ilmenite-type LiNbO3 (R-3) was studied in vdW-DF2, where its volume equals 12.0 Å3/atom. As measured, it has a volume of 11.26 Å³/atom (diffraction).

Ni-site Zn (Zn_Ni) (next to 12 Ni) in cubic CuNi7 (No. 225) (sublattice concentration 1/28) was studied in PBEsol, where its unit-cell parameter a equals 6.960 angstrom, its average distance from the dopant site to its 12 nearest neighbors equals 2.484 angstrom and its ΔV_atom/V_atom equals 0.620 %.

A neutral Zn-on-Co antisite defect (Zn_Co) in hexagonal Co3Zn2O8 (No. 186) (pure-element reservoirs, 26-atom supercell) was studied in optB86b-vdW (remark: doubtful: it includes the strain energy of another functional's geometry), where its defect formation enthalpy ΔHf equals 1.64 eV.

RuCoAl4 (R-3m) was studied in LDA (VWN), where its average DOS within approximately ±0.4 eV of the Fermi level equals 0.520 states/eV per atom.

Within HSE06@PBE, monoclinic Sb4S3Se3 (No. 6) is found to have a calculated maximum gap around the Fermi energy of 1.419 eV and a calculated energy gap between occupied and unoccupied states of 1.419 eV. As measured, Sb4S3Se3 (alloy, Pnma) has a band gap of 1.33 eV (nanostructure, optical absorption).

Within rSCAN, the (010) surface of Cd3ZnSe2Te2 (Cm) (8.9 Å film) is found to have an IP of 5.81 eV.

Within PBE, the (100) facet of tetragonal SiO2 (No. 141) (3.5 Å thin film) is found to have an electron affinity (EA) of 3.18 eV. When SiO2 (phase not stated) is measured, the electron affinity is 0.9 eV.

rhombohedral Cs3RbLi2In2Cl12 (No. 160) was studied in vdW-DF, where its direction-averaged hole mass mh (harmonic mean) equals 1.913 m0 and its E_mix (ref. Cs2LiInCl6 and Rb2LiInCl6, both R-3m) equals 1.010 meV atom⁻¹.

monoclinic Li2Ga2S3O (No. 7) was studied in WC (remark: doubtful: it includes the strain energy of another functional's geometry), where its E_mix (ref. LiGaO2 and LiGaS2, both Pna21) equals 22.03 meV atom⁻¹.

Within PBEsol, the (001) surface of PbSn (Pmma) (13.4 Å film) is found to have an electron work function of 4.18 eV.

Within PBE+U, monoclinic Mn2VPO7 (No. 8) is found to have a maximum atom-resolved spin moment of 4.662 μ_B and an E_mix (ref. Mn2V2O7 and Mn2P2O7, both C2/m) of -13.03 meV atom⁻¹.

A film with its surfaces parallel to the (110) planes of TiNbRu2 (thickness ≈ 9 Å, Pt substituted for the outermost Ru) was studied in PBEsol (remark: doubtful), where its average DOS within approximately ±0.2 eV of the Fermi level equals 0.843 states/eV per atom.

An ultrathin sheet of rhombohedral InGaSe2 (No. 160) (4-layer-thick film) was studied in SCAN (remark: doubtful), where its IP equals 5.06 eV.

Within HSE06, the (001) facet of monoclinic Si (No. 12) (17.4 Å film with H-terminated surfaces) is found to have an electron affinity (EA) of 3.78 eV.

tetragonal Cu3Se2 (No. 113) was studied in PBEsol, where its average DOS within approximately ±0.2 eV of the Fermi level equals 0.816 states/eV per atom.

Nb-site vanadium in trigonal HfNbS4 (No. 164) (sublattice concentration 1/4) was studied in PBE+D3(BJ) (remark: doubtful), where its average DOS within approximately ±0.4 eV of the Fermi level equals 0.324 states/eV per atom, its total spin magnetic moment of the cell equals 2.278 μ_B and its maximum atom-resolved spin moment equals 1.472 μ_B.

Within PBEsol, the (001) facet of tetragonal Ti3CN2 (No. 139) (12.7 Å thin film) is found to have a nearest-neighbor distance averaged over all atoms of 2.078 angstrom, a height difference between the highest and lowest nuclei in the film of 10.71 angstrom and a separation of the closest pair of atoms of 2.008 angstrom.

A sheet of SnSSe (P3m1) (1 layer) was studied in HSE06@PBE, where its calculated energy gap equals 1.59 eV. Experimentally, SnSSe (alloy, P-3m1) has a band gap of 1.59 eV (nanostructure, diffuse reflectance).

Within r2SCAN, the (11-20) facet of trigonal PdTeSe (No. 156) (5.9 Å thin film) is found to have a nearest-neighbor distance averaged over all atoms of 2.534 angstrom, a height difference between the highest and lowest nuclei in the film of 3.673 angstrom and a separation of the closest pair of atoms of 2.446 angstrom.

Within MACE-MPA-0 (machine-learned potential), the (11-20) facet of trigonal PtSeTe (No. 156) (3.9 Å thin film) is found to have an E_surf of 0.41 J/m^2.

orthorhombic CoFe (No. 65) was studied in PBE, where its magnetization M equals 2.11 Bohr magnetons per atom. Measurements on CoFe (ordered CsCl type, Pm-3m) find a saturation moment per atom of 2.5 μB (298 K, atomically ordered, approximate value).

N-site Ge (Ge_N) (site 2 of 4) in monoclinic YScAl4N6 (No. 8) (sublattice concentration 1/18) was studied in PBEsol, where its total spin magnetic moment of the cell equals 0.998 μ_B and its maximum atom-resolved spin moment equals 0.272 μ_B.

TaSiC2 (P63mc) was studied in SevenNet-l3i5 (machine-learned potential), where its elastic tensor component C44 equals 50.26 GPa.

A film with its surfaces parallel to the (110) planes of CdSe (thickness ≈ 8 Å, S substituted for the outermost Se) was studied in PBEsol, where its electron affinity (EA) equals 4.91 eV.